1. CrMoC2 (R-3m): SevenNet-l3i5 (machine-learned potential) frequency of the lowest Γ-point optical mode (negative values denote imaginary frequencies) -157.5 cm^-1
2. tetragonal Hg2SeTe (P-4m2): rev-vdW-DF2 atomic volume 34 Å^3/atom
3. rock-salt SnTe (Fm-3m), at 6 GPa: PBE atomic volume 29 Å^3/atom; vs observed: SnTe (Fm-3m) at ambient pressure: volume = 31.45 Å³/atom (diffraction)
4. SrIn2P2 (P63/mmc): GW (G0W0 from PBE) calculated band-gap energy 0.9 eV
5. monoclinic Cd3ZnSe2Te2 (Cm): PET-OMat-S+D3(BJ) (machine-learned potential) atomic volume 30 Å^3/atom
6. rhombohedral K2ClBr (R-3m), [11-20] axis strained uniaxially by +3%: SevenNet-l3i5+D3(BJ) (machine-learned potential) atomic volume 33 Å^3/atom
7. rhombohedral Sc2Ge3S6 (R3m): LDA calculated band-gap energy 0.0 eV
8. HfSn3O8 (C222): r2SCAN lattice parameter a 5.637 angstrom, lattice parameter b 10.39 angstrom, c-axis lattice parameter 5.636 angstrom, ρ_calc 6.669 g/cm3, nearest-neighbor distance averaged over all atoms 2.052 angstrom, shortest center-to-vertex distance in the Hf coordination polyhedron 2.051 angstrom